K$_4$Cu$_4$Fe$_3$S$_8$ (I222, #23) was studied in r2SCAN, where its largest atom-resolved magnetic moment equals 3.36 μB, its spontaneous magnetization equals 0.12 T and its energy change from FM to the most stable non-FM ordering equals -150 meV per magnetic atom.

Within r2SCAN, CaBe2Ge2-type YIr$_2$Si$_2$ is found to have a ΔE$_f$ of -1.15 eV atom⁻¹.

Y4InN5 (R-3m) was studied in r2SCAN, where its density ρ equals 6.31 g/cm^3, its signed distance to the hull of all other phases (positive above) equals 33 meV atom⁻¹ and its E$_{coh}$ equals 5.84 eV atom⁻¹.

RbNaSiF$_6$ (F$\bar{4}$3m, #216) (start: r²SCAN) was studied in GW (G0W0 from r²SCAN), where its theoretical E$_g$ equals 12.67 eV.

Na$_{12}$Zn$_4$As$_3$ (R3m, #160) was studied in PBE, where its atomic volume equals 24.0 Å³/atom.

Within r2SCAN, Au$_2$Bi (Fd$\bar{3}$m, #227) is found to have a ΔE$_f$ of 0.02 eV atom⁻¹.

Within r2SCAN, Cu2GeSe3 (Cm) is found to have an atomic volume of 21.8 Å³/atom. Experiment gives Cu2GeSe3 (Cc) a volume of 21.48 Å³/atom (293 K, diffraction).

Within r²SCAN+rVV10, InGa$_2$Al$_2$As$_5$ (C2, #5) is found to have an atomic volume of 23.6 Å³/atom.

Within r2SCAN, CuMn$_2$S$_3$ (Cmc2$_1$, #36) is found to have a magnetization M of 0.00 μB/atom.

ZrNiGe (Pnma, #62) was studied in HSE06, where its theoretical E$_g$ equals 0.00 eV.

Within r²SCAN+rVV10, BiBO$_3$ (bismuth orthoborate) (Ama2, #40) is found to have a magnetization M of 0.00 μB/atom.

Within r²SCAN+U, K2Mn3V2O8(CO3) (P63/m) is found to have a theoretical E$_g$ (direct) of 2.38 eV.